Formula  Symmetry  System  experiment  Functional  Remark  Result
4H-SiC  -  -  band gap = 3.25 eV (4H, 298 K)  DSH  -  theoretical width of the largest electronic gap close to EF 3.377 eV; theoretical energy gap between occupied and unoccupied states 3.377 eV
Ga1 N2 Sc1  R3̄m  -  -  LAK  -  theoretical width of the largest electronic gap close to EF 2.082 eV; theoretical energy gap between occupied and unoccupied states 2.082 eV
Al1 Ga1 In2 N4  Amm2  neutral Al vacancy, 32-atom simulation cell  -  DFT-r2SCAN  doubtful: the cell, or its vacuum, may be too small for this result  theoretical width of the largest electronic gap close to EF 0.679 eV; theoretical energy gap between occupied and unoccupied states 0.044 eV
Au2 F8 Zn1  P2₁/c  -  -  DFT-PBEsol  -  theoretical width of the largest electronic gap close to EF 1.850 eV; theoretical energy gap between occupied and unoccupied states 1.850 eV
Ba2 O6 Ti1 Zr1  Fm3̄m  vanadium on the Ti site, 1 out of 4  undoped Ba2 O6 Ti1 Zr1 (alloy, Pm-3m): band gap = 3.3 eV (diffuse reflectance)  DFT-HSE06  doubtful  theoretical width of the largest electronic gap close to EF 2.390 eV
FeSi-type RuSi  -  -  band gap = 0.31 eV (activated resistivity)  MVS  -  theoretical width of the largest electronic gap close to EF 0.285 eV; theoretical energy gap between occupied and unoccupied states 0.285 eV
As4 K7 Nb1  Pmn2₁  -  band gap = 1.8 eV  DFT-HSE06  -  theoretical width of the largest electronic gap close to EF 1.852 eV; theoretical energy gap between occupied and unoccupied states 1.852 eV
CuAu-ordered CuInS2  P-4m2  Te substituting for S, 1 in 16  undoped CuInS2 (phase not stated): band gap = 1.45 eV (photocathode material)  DFT-HSE06  -  theoretical width of the largest electronic gap close to EF 1.091 eV; theoretical energy gap between occupied and unoccupied states 1.091 eV
S6 Se2 Sn3 Zr1  P3m1  As on the S site (site 4 of 6), 1 out of 18  -  DD-r2SCANH  -  theoretical width of the largest electronic gap close to EF 0.977 eV; theoretical energy gap between occupied and unoccupied states 0.977 eV; M_tot per cell 1 μ_B; highest spin magnetic moment among all atomic sites 0.411 μ_B
Al1 Li1 Mo2 O8  P1̄  Ta on the Mo site (site 1 of 2), 1 out of 8  -  DFT-PBEsol  doubtful: the cell isn't fully relaxed  theoretical width of the largest electronic gap close to EF 2.888 eV; theoretical energy gap between occupied and unoccupied states 0.111 eV
O8 W2 Zr1  Pmn2₁  neutral W vacancy (site 2 of 2), 44-atom simulation cell  undoped O8 W2 Zr1 (P213): band gap = 4.0 eV  SCAN0  doubtful: the step to a band edge, which was taken from another method's bands, may not hold here  theoretical width of the largest electronic gap close to EF 5.907 eV; theoretical energy gap between occupied and unoccupied states 5.907 eV
InAlB2N4  Pm  neutral Al-on-In antisite, 32-atom cell  -  DFT-PBEsol  -  theoretical width of the largest electronic gap close to EF 2.522 eV; theoretical energy gap between occupied and unoccupied states 2.522 eV
Se4 Te1 Zr1  P2/m  -  -  DFT (LDA)  -  theoretical width of the largest electronic gap close to EF 0.697 eV; theoretical energy gap between occupied and unoccupied states 0.697 eV
Ga5 In1 Se3 Te3  -  2D slab  -  HISS  -  theoretical width of the largest electronic gap close to EF 2.657 eV; theoretical energy gap between occupied and unoccupied states 2.657 eV
YVO4  I41/amd  Cr substituting for V, 1 in 8  undoped YVO4 (I41/amd): band gap = 3.5 eV  DSH  doubtful  theoretical width of the largest electronic gap close to EF 4.745 eV
Mg4 Rb1 Sb3  R3̄m  neutral interstitial Rb, 32-atom simulation cell  -  DFT-r2SCAN  doubtful: the moment doesn't fit the electron count, so bands are partly filled on this k-mesh  theoretical width of the largest electronic gap close to EF 0.853 eV; theoretical energy gap between occupied and unoccupied states 0.000 eV
Br2 Cu1 Fe1 I2  C2  neutral I vacancy, 30-atom simulation cell  -  r2SCANh  not the ground state  theoretical width of the largest electronic gap close to EF 0.802 eV; theoretical energy gap between occupied and unoccupied states 0.802 eV; M_tot per cell 24 μ_B; highest spin magnetic moment among all atomic sites 3.839 μ_B
Ga2 S4 Zn1  P4̄2m  As on the S site, 1 out of 16  -  DD-r2SCANH  -  theoretical width of the largest electronic gap close to EF 2.178 eV; theoretical energy gap between occupied and unoccupied states 2.178 eV; M_tot per cell 1 μ_B; highest spin magnetic moment among all atomic sites 0.435 μ_B
Bi3 In1 Sb2 Te9  -  neutral Te vacancy (site 2 of 9) in a sheet, 30-atom simulation cell  -  HISS  -  theoretical width of the largest electronic gap close to EF 0.782 eV
Al2 Ga3 N6 Sc1  P4̄m2  Zn on the Ga site (site 1 of 2), 1 out of 12  -  DFT-HSE06  doubtful  theoretical width of the largest electronic gap close to EF 2.804 eV; M_tot per cell 1 μ_B
Pb2 S2 Se1 Sn1  P1  neutral Sn-on-Se antisite defect (next to 3 Pb and 3 Sn), 36-atom simulation cell  -  SCAN  -  theoretical width of the largest electronic gap close to EF 0.284 eV; theoretical energy gap between occupied and unoccupied states 0.284 eV
rhombohedral GeTe  -  -  optical gap = 0.8 eV (crystalline, approximate absorption edge, probably Burstein-shifted above the true gap)  DFT-HSE06  -  theoretical width of the largest electronic gap close to EF 0.766 eV; theoretical energy gap between occupied and unoccupied states 0.766 eV
beta-Al2TiO5  Cmcm  Cr substituting for Ti, 1 in 6  -  DFT-HSE06  -  theoretical width of the largest electronic gap close to EF 3.162 eV; theoretical energy gap between occupied and unoccupied states 3.162 eV; M_tot per cell 2 μ_B; highest spin magnetic moment among all atomic sites 1.728 μ_B
S6 Se2 Sn3 V1  Cm  -  -  DFT-HSE06  -  theoretical width of the largest electronic gap close to EF 0.889 eV; theoretical energy gap between occupied and unoccupied states 0.889 eV; highest spin magnetic moment among all atomic sites 1.104 μ_B